Calculated properties

Within PET-OMat-S (machine-learned potential), a neutral C vacancy in PbGeC<sub>2</sub> in P-4m2 (32-atom cell, μ<sub>i</sub> = μ<sub>i</sub>(pure element)) is found to have a formation enthalpy of -0.61 eV.

the Al<sub>4</sub>N<sub>3</sub>P (11-20) surface in P3m1 (thickness t = 8.2 Å) was studied in DFT-PBEsol, where its theoretical E<sub>g</sub>^dir equals 0.944 eV.

Ge<sub>5</sub>Si<sub>2</sub>C<sub>5</sub> in Pm was studied in PET-OMat-S (machine-learned potential), where its bulk modulus B equals 138 GPa.

Experiment gives InCuSe2 (I-42d) an ionisation energy of 5.65 eV (single crystal, (011) face, photoelectron spectroscopy). Within HSEsol, the chalcopyrite InCuSe<sub>2</sub> (110) surface (thickness t = 8.3 Å) is found to have a valence band maximum below the vacuum level of 5.78 eV.

Within MACE-MPA-0 (machine-learned potential), Co<sub>3</sub>Ti<sub>3</sub>Ge<sub>2</sub>Si in P-62m is found to have a bulk modulus B of 182 GPa.

Within DFT-r2SCAN, the neutral H interstitial in ordered PbTe<sub>0.25</sub>Se<sub>0.75</sub> in Pm-3m (32-atom cell, μ<sub>i</sub> = μ<sub>i</sub>(pure element)) (remark: doubtful: it includes the strain energy of another functional's geometry) is found to have a formation enthalpy of 1.56 eV.

Within DFT-PBE, the (100) surface of GaAl2 in C2/m (14.1 Å film) is found to have a vacuum work function of 3.92 eV.

Within DFT-PBE, the Al<sub>3</sub>Sb<sub>2</sub>As (11-20) surface in P3m1 (thickness t = 6.4 Å) is found to have a mean distance to the closest neighbouring atom of 2.580 Å, a separation of the film's two opposite outermost atomic planes of 4.979 Å and a minimum nearest-neighbour distance of 2.452 Å.

Within DFT-PBEsol, P on the C site in Hf<sub>5</sub>TaCN<sub>5</sub> in P3m1 (on 1 of 4 sublattice sites) is found to have an average DOS within approximately ±0.4 eV of the Fermi level of 0.295 states/eV per atom.

A neutral N interstitial in V<sub>6</sub>WN<sub>7</sub> in R-3 (28 atoms per supercell) was studied in DFT-r2SCAN, where its average DOS within approximately ±0.4 eV of the Fermi level equals 0.478 states/eV per atom.

A neutral Te vacancy in a sheet of MoSTe (+1% equibiaxial in-plane strain on a 36-atom cell, with the pure elements as reservoirs) was studied in DFT-PBEsol (remark: doubtful: it includes the strain energy of another functional's geometry), where its formation enthalpy equals 2.31 eV.

A neutral Te vacancy (site 2 of 4) in SnGe4SeTe4 in Cm (30-atom cell, from the pure elements) was studied in r2SCAN+rVV10 (remark: doubtful: it includes the strain energy of another functional's geometry), where its formation enthalpy equals 3.02 eV.

orthorhombic perovskite InLaO<sub>3</sub> was studied in DFT-PBE, where its theoretical E<sub>g</sub>^dir equals 2.719 eV.

A neutral Te-on-Se antisite in TeSe2 in P43212 (24-atom cell) was studied in DFT-PBE, where its average outward relaxation of the first-neighbor shell around the defect equals 0.061 Å and its largest displacement magnitude among host-lattice atoms equals 0.160 Å.

A neutral B vacancy (3-fold site) in Ta<sub>3</sub>B<sub>4</sub> in Immm (35 atoms per supercell) was studied in DFT-PBEsol, where its average DOS within approximately ±0.4 eV of the Fermi level equals 0.235 states/eV per atom.

Within DFT-PBE, vanadium on the Hf site (site 1 of 2) in Hf<sub>2</sub>Si<sub>3</sub>C<sub>5</sub> in Cm (on 1 of 6 sublattice sites) (remark: doubtful: it relaxed to a cell whose proportions differ from the given one's by over 8%) is found to have a total spin moment per cell of 0.751 μB and a highest spin magnetic moment among all atomic sites of 0.376 μB.

ordered Hf<sub>0.5</sub>Ti<sub>0.5</sub>O<sub>2</sub> in P2<sub>1</sub>/m was studied in DFT-HSE06, where its theoretical E<sub>g</sub>^dir equals 5.309 eV.

Within DFT (LDA), Pb on the Ag site (site 5 of 5) in Sn<sub>2</sub>HgAg<sub>5</sub> in Pm (doped with 20% lead) is found to have an average DOS within approximately ±0.4 eV of the Fermi level of 0.374 states/eV per atom.

Within MACE-MPA-0+D3(BJ) (machine-learned potential), the orthorhombic ScGdO<sub>3</sub> (001) surface (thickness t = 8.2 Å) is found to have a surface energy γ of 1.76 J/m^2.

PdPtSi<sub>2</sub> in Pmc2<sub>1</sub> was studied in DFT-PBE, where its V/N equals 15.2 Å^3/atom.

the AlInAsSb (11-20) surface in R3m (thickness t = 8.8 Å) was studied in DFT-r2SCAN, where its valence band maximum below the vacuum level equals 5.19 eV.

A 2D sheet of GeSe<sub>2</sub> in P-3m1 (thickness of 4 layers) was studied in PBE+D3(BJ), where its mean distance to the closest neighbouring atom equals 2.572 Å, its distance between the outermost atomic planes equals 20.88 Å and its average interlayer distance d equals 5.947 Å.

Within DFT-PBEsol, a neutral Zr-on-Hf antisite in ZrHfS2Se2 in P-3m1 (24-atom cell, from the pure elements) (remark: doubtful: it includes the strain energy of another functional's geometry) is found to have a formation enthalpy of 0.05 eV.

Experiment gives bulk PbS (rocksalt, Fm-3m) a smallest direct gap of 0.41 eV (300 K, direct). the rock-salt PbS (001) surface (thickness t = 12.1 Å) was studied in HSE06@PBE, where its theoretical E<sub>g</sub>^dir equals 1.822 eV.

Within DFT-PBEsol, As substituting for S (site 1 of 3) in HgS in P63mc (1 in 18) is found to have a substitution energy E<sub>sub</sub> of 1.30 eV.

Within DFT-PBEsol, Hf substituting for La (site 3 of 3) in La3ScO6 in R3 (1 in 9) is found to have an a-axis length of 5.852 Å, a c of 17.08 Å, an average bond length at the dopant site (6 nearest neighbors) of 2.118 Å and a relative change in volume per atom of -1.581 %.

Within DFT-HSE06, a 2D sheet of ordered GaTe<sub>0.5</sub>Se<sub>0.5</sub> is found to have a theoretical largest gap near E<sub>F</sub> of 2.184 eV and a theoretical energy gap between occupied and unoccupied states of 2.184 eV.

CrCuS<sub>2</sub> in R3m was studied in PET-OMat-S (machine-learned potential), where its formation energy equals -0.53 eV atom⁻¹.

Within DFT-PBEsol, S substituting for Cl in orthorhombic CaCl2 in Pnnm (25% S) is found to have a total spin moment per cell of 1 μB and a highest spin magnetic moment among all atomic sites of 0.484 μB.

the Al<sub>4</sub>SiO<sub>8</sub> (001) surface in C2/m (thickness t = 22.3 Å) was studied in DFT-PBE, where its surface energy γ equals 1.66 J/m^2.

Within r2SCAN+rVV10, Ag on the Li site in GaMg<sub>2</sub>Li in Fm-3m (on 1 of 8 sublattice sites) (remark: doubtful: the k-mesh, or the interpolation on it, may be too coarse) is found to have an average DOS within approximately ±0.4 eV of the Fermi level of 0.204 states/eV per atom.

ordered Mg<sub>0.2</sub>Zn<sub>0.8</sub>O in R3m was studied in MACE-MPA-0+D3(BJ) (machine-learned potential), where its C<sub>44</sub> equals 35.60 GPa and its isotropic Poisson ratio (VRH) equals 0.361.